Calculated properties

At the hybrid DFT (HSE06) level, Y5Bi4Se [I4/m] shows a theoretical energy band gap of 0.0 eV.
At the HISS level, a (101)-oriented surface of LiYS2 [I41/amd] (9.7 Å film) shows a theoretical energy band gap of 3.8 eV.
According to hybrid DFT (HSE06), a (11-20)-oriented surface of BaIr [P63/mmc] (5.3 Å film) has a theoretical energy band gap of 0.0 eV.
At the mBJ level, SnSi4CGe4 [P1] shows a theoretical energy band gap of 0.9 eV.
At the hybrid DFT (HSE06) level, a (11-20)-oriented surface of Ta2W3Mo4 [P-3m1] (8.9 Å film) shows a theoretical energy band gap of 0.0 eV.
According to PBEsol+DMFT, RuTlOCl4 [C2/m] has a theoretical energy band gap of 0.0 eV.
In the lab, CuSbS2 (Pnma) shows a band gap of 1.5 eV. According to MS-B86bl, copper antimony disulfide [C2/c] has a theoretical energy band gap of 0.0 eV.
At the r2SCAN+SOC level, Zr2Rh2Ag [P4/mbm] shows a theoretical energy band gap of 0.0 eV.
At the DFT (LDA) level, a (001)-oriented surface of NbIr2 [I41/amd] (18.0 Å film) shows a theoretical energy band gap of 0.0 eV.
At the r2SCAN+SOC level, a (11-20)-oriented surface of Sc2SiSe [R-3m] (5.7 Å film) shows a theoretical energy band gap of 0.0 eV.
At the DFT-PBEsol level, a (010)-oriented surface of GaAl2PSb2 [Cm] (10.5 Å film) shows a theoretical energy band gap of 0.6 eV.
According to r2SCAN+SOC, Ca2W2N5 [C2/m] has a theoretical energy band gap of 0.0 eV.
According to r2SCAN+rVV10, a (11-20)-oriented surface of ULa2O6 [P-3m1] (5.9 Å film) has a theoretical energy band gap of 1.9 eV.
According to r2SCAN+D3(BJ), a (110)-oriented surface of CsKAgSb [Ama2] (7.7 Å film) has a theoretical energy band gap of 0.0 eV.
At the DFT-PBEsol level, a (11-20)-oriented surface of MgGa [P-6m2] (4.7 Å film) shows a theoretical energy band gap of 0.0 eV.
At the hybrid DFT (HSE06) level, a (010)-oriented surface of KCNSe [P21/c] (3.7 Å film) shows a theoretical energy band gap of 4.5 eV.
At the hybrid DFT (HSE06) level, a (10-10)-oriented surface of Pt3B2 [R-3c] (3.4 Å film) shows a theoretical energy band gap of 0.0 eV.
According to DFT (LDA), a (100)-oriented surface of Sc3SeS2 [Immm] (5.5 Å film) has a theoretical energy band gap of 0.0 eV.
At the DFT-PBEsol level, Ti2WRh [P4/mmm] shows a theoretical energy band gap of 0.0 eV.
According to hybrid DFT (HSE06), a (0001)-oriented surface of MnAu3 [P63/mmc] (9.4 Å film) (remark: not the ground state) has a theoretical energy band gap of 0.0 eV.
According to hybrid DFT (HSE06), MgCdHg2S4 [P-4m2] has a theoretical energy band gap of 1.6 eV.
At the DFT-PBEsol level, a (010)-oriented surface of InGa2AsSb2 [Imm2] (12.9 Å film) shows a theoretical energy band gap of 0.5 eV.
At the hybrid DFT (HSE06) level, SmCu2Sn2 [P4/nmm] shows a theoretical energy band gap of 0.0 eV.
According to HISS, a (100)-oriented surface of BaMgGa3 [I-4m2] (11.3 Å film) has a theoretical energy band gap of 0.0 eV.
Experiment gives bulk FeSi (B20 cubic chiral, P213) a band gap of 0.06 eV (single crystal, electrical resistivity). According to hybrid DFT (HSE06), a (110)-oriented surface of iron monosilicide [Pm-3m] (13.5 Å film) has a theoretical energy band gap of 0.0 eV.
At the DFT (r2SCAN) level, the (100) surface of Ag2Al2SSe3 [C2] (5.4 Å film) shows a theoretical energy band gap of 1.6 eV.
According to r2SCAN+D3(BJ)-ATM, BaIr2Sn2 [P4/nmm] has a theoretical energy band gap of 0.0 eV.
At the TASK level, a (11-20)-oriented surface of Ca3SeC3 [P-6m2] (4.0 Å film) shows a theoretical energy band gap of 2.1 eV.
According to PBEsol+DMFT, a (10-11) film of Ni2AuIn4 (about 7 Å thick (on the ordered crystal's own axes), with Ag for the outermost In) has a theoretical energy band gap of 0.0 eV.
At the DFT-PBEsol level, HfTaSb2 [P21] shows a theoretical energy band gap of 0.0 eV.
According to rVV10, Co5InAl4 [P4/mmm] has a theoretical energy band gap of 0.0 eV.
At the rev-vdW-DF2 level, a (110)-oriented surface of LaCN2F [P21/m] (6.3 Å film) (remark: doubtful: the cells may differ in a second way, such as a distortion that only some of them made, so their differences needn't come from the stated change) shows a theoretical energy band gap of 3.6 eV.